With GGA-PBEsol, we obtain for Li2TlAsI6 [R-3] a volume of 36 Å³/atom.
With PET-OMAD-S+D3(BJ) (machine-learned potential), we obtain for SrBi2O4 [C2/m] (-1.5% biaxial strain in the (100) plane) a volume of 16 Å³/atom.
With LDA, we obtain for LuBS3 [C2/m] a volume of 17 Å³/atom.
With HSE06, we obtain for stannite Cu2HgGeS4 a volume of 20 Å³/atom. Experiment gives it a volume of 19.84 Å³/atom (diffraction).
Calculations on BiTeS [C2/m] with GGA-PBEsol yield a volume of 30 Å³/atom.
With r²SCAN, we obtain for YAlO3 [Pnma] (-1.2% uniaxial strain along [100]) a volume of 10 Å³/atom. In the lab, unstrained YAlO3 (P63/mmc) shows a volume of 12.34 Å³/atom (diffraction).
Calculations on SrMgGe [Pnma] with r²SCAN yield a volume of 26 Å³/atom.
With GGA-PBEsol, we obtain for Lu3InGaN5 [Imm2] a volume of 12 Å³/atom.
With GGA-PBEsol, we obtain for V5Ge [Cmmm] (under an applied pressure of 5 GPa) a volume of 13 Å³/atom.
Calculations on PdPtNi2Ge2 [P4mm] with PET-OMat-S (machine-learned potential) yield a volume of 14 Å³/atom.
With r2SCAN+D3(BJ)-ATM, we obtain for Li2Sc2STe3 [C2] a volume of 30 Å³/atom.
Calculations on 4H-ZnS [P63mc] (-2.4% uniaxial strain along [11-20]) with PET-OMat-S (machine-learned potential) yield a volume of 20 Å³/atom. Experiment gives unstrained ZnS (4-layer polytype, P63mc) a volume of 19.81 Å³/atom (diffraction).
Calculations on Ba2BiTaO6 [R-3] (-2% isotropic strain within the (10-10) plane) with GGA-PBEsol yield a volume of 15 Å³/atom.
With r²SCAN, we obtain for ZrV2NbN4 [P4/mmm] (remark: not the ground state) a volume of 10 Å³/atom.
With GGA-PBEsol, we obtain for BeCdGe2Bi4 [I-4] a volume of 31 Å³/atom.
Calculations on B2 PdAl [Pm-3m] with GGA-PBEsol yield a volume of 14 Å³/atom.